orthorhombic VSe (space group Pnma) / SevenNet-l3i5 (machine-learned potential) / volume: 15.9 Å³ per atom [measured: VSe (P63/mmc): volume 16.59 Å³/atom (diffraction)]
Hg2Ga2S3Te (space group P3m1), at 1 GPa / DFT (LDA) / volume: 24.2 Å³ per atom
tetragonal PdNiGe (space group P4/nmm), +0.5% uniaxial strain parallel to [110] / r²SCAN+rVV10 / volume: 13.4 Å³ per atom
orthorhombic Al3P2As (space group Imm2), biaxially strained by -0.8% in the (001) plane / DFT (r2SCAN) / volume: 21.1 Å³ per atom